First-principles data

| formula | symmetry | case | expt. | method | remark | net magnetization [μB/atom] |
|---|---|---|---|---|---|---|
| Co₅Nb | Cmmm, orthorhombic | - | - | r²SCAN | - | 1.1 |
| manganese disulfide | R-3m, rhombohedral | (0001) plane strained biaxially by +3.6% | - | HSE | - | 1.0 |
| AgCr2BiCl8 | I422 | - | - | GGA-PBEsol | not the ground state | 0.7 |
| wolframite nickel tungstate | - | (001) biaxial strain, ε_∥ = +2%, ε_⊥ = 0 | - | HSE | not the ground state | 0.3 |
| LaMnGe | P4/nmm | - | - | GGA-PBEsol | - | 0.6 |
| GdHS | P6₃/mmc, hexagonal | - | - | GGA-PBEsol | - | 2.3 |
| Co4Ga3Ge | P4/mmm | +1% uniaxial strain along [110], other dimensions held | - | r²SCAN | - | 0.3 |
| AgInMn₂Te₄ | I-42m, tetragonal | (001) plane strained biaxially by -1.5% | - | PBEsol+U | - | 0.0 |
| Ag₅Au₃V₂ | Amm2, orthorhombic | - | - | GGA-PBEsol | doubtful | 0.0 |
| FeGa2 | Pmmm | - | - | HISS | - | 0.0 |
| Ni8AgAu | P2/m | - | - | r2SCAN+rVV10 | - | 0.6 |
| Co₂MnSn | Fm-3m, cubic | [110] axis strained uniaxially by -3% | unstrained Co2MnSn (Fm-3m): saturation moment per atom 1.27 μB (saturation magnetisation) | HSE | - | 1.9 |
| F₆NbV | I4/mmm, tetragonal | - | - | GGA-PBEsol | - | 0.0 |
| S₈V₃W | P-6m2, hexagonal | at the lattice parameters of WMo₃S₈ | - | r2SCAN+D3(BJ) | - | 0.2 |
| europium digermanide | I4/mmm, tetragonal | - | - | HSE | - | 2.3 |
| CoNiSi₂Zr | I-4m2, tetragonal | [001] axis strained uniaxially by +2% | - | GGA-PBEsol | - | 0.0 |
| Co₂FeIn₄ | I4/mmm, tetragonal | - | - | r²SCAN | - | 0.7 |
| CrF₆Sb | R-3, rhombohedral | +4.5% shear, axes [1-100] and [0001] | - | r²SCAN | doubtful: it relaxed to a cell whose proportions differ from the given one's by over 8% | 0.4 |
| B₂Mn₂Rh | Cmmm, orthorhombic | - | - | HSE | - | 1.6 |
| stannite-type CuMn2InSe4 | I-42m | - | - | TASK | - | 0.0 |
| YMn2Al2C | P4/mmm | - | - | AM05 | - | 0.3 |
| BaBi₂Mn₂ | I4/mmm, tetragonal | pressurized to 1 GPa | - | HISS | - | 0.0 |
| CoCu5 | Cmmm | - | - | r2SCAN+SOC | - | 0.3 |
| Ba₂CrO₆Sb | Fm-3m, cubic | (111) plane strained biaxially by +0.75% | - | HSE | - | 0.3 |